TASK predicts that P on the Se site in PbSnSSe (#11) (1 in every 8 substituted) has a calculated widest gap in the density of states around E_F of 0.572 eV and a calculated occupied-unoccupied gap of 0.000 eV.
PBE0 gives a neutral Cl vacancy in CsClF2 (C2/m) (32-atom cell) a calculated widest gap in the density of states around E_F of 5.509 eV, a calculated occupied-unoccupied gap of 0.706 eV, a net spin magnetisation per cell of 1 Bohr magnetons and a largest atomic spin magnetic moment of 0.464 Bohr magnetons.
HSE06 predicts that S on the O site (site 3 of 4) in Ge3PO4F3 (#1) (with 12.5% sulfur) has a calculated widest gap in the density of states around E_F of 4.687 eV and a calculated occupied-unoccupied gap of 4.687 eV.
HSE06 predicts that PdSnS (Pca21) has a calculated widest gap in the density of states around E_F of 0.359 eV and a calculated occupied-unoccupied gap of 0.359 eV.
PBEsol+D3 predicts that neutral Al on the As site (site 6 of 6) in GaAl2As3 (#6) (simulation box of 24 atoms) (remark: doubtful) has a calculated widest gap in the density of states around E_F of 0.230 eV.
r²SCAN gives the neutral Bi vacancy (7-fold site) in graţianite (MnBi2S4) (simulation box of 28 atoms) (remark: not the ground state) a calculated widest gap in the density of states around E_F of 0.470 eV and a calculated occupied-unoccupied gap of 0.000 eV.
r²SCAN predicts that Fe on the Ni site in nickel diselenite (NiSe2O5) (#15) (1 in every 4 substituted) has a calculated widest gap in the density of states around E_F of 1.767 eV and a calculated occupied-unoccupied gap of 0.664 eV.
r2SCAN+D3(BJ)-ATM gives the neutral Al vacancy in AlBNP (#26) (simulation box of 64 atoms) (remark: doubtful: the cell isn't fully relaxed) a calculated widest gap in the density of states around E_F of 0.773 eV and a calculated occupied-unoccupied gap of 0.000 eV.
CAM-B3LYP gives TiVO3 (#161) a calculated widest gap in the density of states around E_F of 3.685 eV, a calculated occupied-unoccupied gap of 3.685 eV and a largest atomic spin magnetic moment of 2.375 Bohr magnetons.
HSE06 predicts that Cu substituting for Zn in ZnO2 (Pa-3) (1 in 16) (remark: doubtful) has a calculated widest gap in the density of states around E_F of 2.534 eV. In the lab, ZnO2 (Pa-3) shows a band gap of 4.6 eV (nanostructure, optical absorption).
HISS predicts that a neutral Zn vacancy (site 3 of 5) in Mg3Zn5S5Te3 (P3m1) (48-atom cell) (remark: doubtful: the moment doesn't fit the electron count, so bands are partly filled on this k-mesh) has a calculated widest gap in the density of states around E_F of 2.172 eV, a calculated occupied-unoccupied gap of 0.000 eV, a net spin magnetisation per cell of 1 Bohr magnetons and a largest atomic spin magnetic moment of 0.257 Bohr magnetons.
HSE06 predicts that Sb on the S site (next to 3 Cd and 1 Mg) in Mg2Cd3HgS6 (#8) (1 in every 18 substituted) has a calculated widest gap in the density of states around E_F of 0.665 eV, a net spin magnetisation per cell of 1 Bohr magnetons and a largest atomic spin magnetic moment of 0.407 Bohr magnetons.
LDA gives Sn2Ge3Te5 (#8) a calculated widest gap in the density of states around E_F of 0.418 eV and a calculated occupied-unoccupied gap of 0.418 eV.
RS-DDH gives Au on the Si site in alpha-cristobalite silicon dioxide (with 25% gold) (remark: doubtful: the run may have ended in a false, metastable or unconverged electronic or spin state) a calculated widest gap in the density of states around E_F of 3.352 eV, a calculated occupied-unoccupied gap of 0.000 eV and a largest atomic spin magnetic moment of 0.248 Bohr magnetons. In the lab, undoped SiO2 (phase not stated) shows a band gap of 9.0 eV (300 K).
r²SCAN predicts that Ni on the Al site (site 1 of 2) in strontium dialuminate (SrAl4O7) (#15) (1 in every 8 substituted) (remark: doubtful) has a calculated widest gap in the density of states around E_F of 1.790 eV. When SrAl4O7 (C2/c) is measured, the optical gap is 5.11 eV (powder, doped with 15% Dy3+, combustion synthesis, UV absorption).
r2SCAN0 predicts that potassium uranate (K2UO4) (#139) has a calculated widest gap in the density of states around E_F of 5.016 eV and a calculated occupied-unoccupied gap of 5.016 eV.
TPSSh predicts that Ag on the vanadium site in tetragonal scheelite BVO (#88) (1 in every 4 substituted) has a calculated widest gap in the density of states around E_F of 1.206 eV and a calculated occupied-unoccupied gap of 0.000 eV.
LDA predicts that Bi on the Se site (site 2 of 4) in Zn7S3Se4 (#160) (1 in every 12 substituted) (remark: doubtful: the moment doesn't fit the electron count, so bands are partly filled on this k-mesh) has a calculated widest gap in the density of states around E_F of 0.222 eV and a calculated occupied-unoccupied gap of 0.000 eV.
HSE06 gives Al on the Cd site (site 3 of 4) in Cd4Hg3Te7 (#5) (1 in every 8 substituted) a calculated widest gap in the density of states around E_F of 0.490 eV and a calculated occupied-unoccupied gap of 0.000 eV.
HSE06 gives P on the Te site in Cu2CdSiS2Te2 (#5) (1 in every 8 substituted) a calculated widest gap in the density of states around E_F of 1.639 eV and a calculated occupied-unoccupied gap of 0.000 eV.
GGA-PBEsol predicts that C substituting for N (site 4 of 4) in InAl3N4 (Pm) (6.25% C) has a calculated widest gap in the density of states around E_F of 1.292 eV and a calculated occupied-unoccupied gap of 0.179 eV.
HSE06+D3(BJ) predicts that Sn on the Si site in InSiTe3 (#162) (1 in every 6 substituted) has a calculated widest gap in the density of states around E_F of 0.763 eV and a calculated occupied-unoccupied gap of 0.763 eV.
HSE06 gives the neutral W vacancy (site 2 of 2) in zirconium tungstate (ZrW2O8) (#31) (simulation box of 44 atoms) a calculated widest gap in the density of states around E_F of 4.553 eV and a calculated occupied-unoccupied gap of 4.553 eV. In the lab, undoped ZrW2O8 (P213) shows a band gap of 4.0 eV (powder).
HSE06 predicts that Ge substituting for Al in chalcopyrite AgAlSe2 (I-42d) (1 in 10) has a calculated widest gap in the density of states around E_F of 0.998 eV, a calculated occupied-unoccupied gap of 0.375 eV, a net spin magnetisation per cell of 1 Bohr magnetons and a largest atomic spin magnetic moment of 0.150 Bohr magnetons. Experiment gives undoped AgAlSe2 (chalcopyrite, I-42d) a band gap of 2.55 eV.